Task: estimate the r2SCAN result for SrGe3 [I4/mmm].
Answer: density 5.57 g/cm³, energy above competing phases 144 meV/atom, cohesive energy 3.64 eV/atom and states at Fermi level 0.38 per eV per atom

Task: estimate the r2SCAN+rVV10 result for NH4BAsO4F [Cc, no. 9].
Answer: net moment 0.00 μB per atom

Q: What does HSE06 give for half-Heusler YNiBi [F-43m]?
A: The computed least direct gap is 1.19 eV.

Task: estimate the r2SCAN result for the (100) surface of Cu2ZnSnSeS3 [P1].
Answer: surface energy 0.48 J/m²

Task: estimate the r2SCAN result for wurtzite-stannite Cu2CdGeS4 [Pmn21].
Answer: volume 19.8 Å³ per atom
Experimentally, it has a volume of 19.85 Å³/atom (diffraction).

Task: estimate the r2SCAN result for the magnesium zinc arsenide Mg2ZnAs2 [P3m1, no. 156].
Answer: density 4.38 g/cm³, energy above competing phases 9 meV/atom and cohesive energy 2.73 eV/atom

Task: estimate the r2SCAN result for α-zinc pyrophosphate.
Answer: energy of formation -2.19 eV per atom

Q: What does r2SCAN+rVV10 give for Th3NbC4 [Pm-3m]?
A: The density is 10.21 g/cm³, the energy above competing phases is 262 meV/atom, the cohesive energy is 7.31 eV/atom and the states at Fermi level is 0.46 per eV per atom.

Task: estimate the r2SCAN+rVV10 result for the copper tin bromide Cu2SnBr6 [R-3, no. 148].
Answer: exfoliation energy 15.7 meV/Å²

Q: What does r2SCAN give for LiPdCu intermetallic [P4mm, no. 99]?
A: The bulk modulus is 94 GPa.

Task: estimate the r2SCAN result for the titanium niobium germanide Ti5Nb5Ge6 [Amm2, no. 38].
Answer: largest atomic moment 0.33 μB, magnetisation 0.00 T, size of the spin polarisation at Fermi level 0.00 % and lead of parallel spins over the best other order -7 meV per magnetic atom

Q: What does r2SCAN+rVV10 give for Ca2InN [Cmcm]?
A: The bulk modulus is 50 GPa.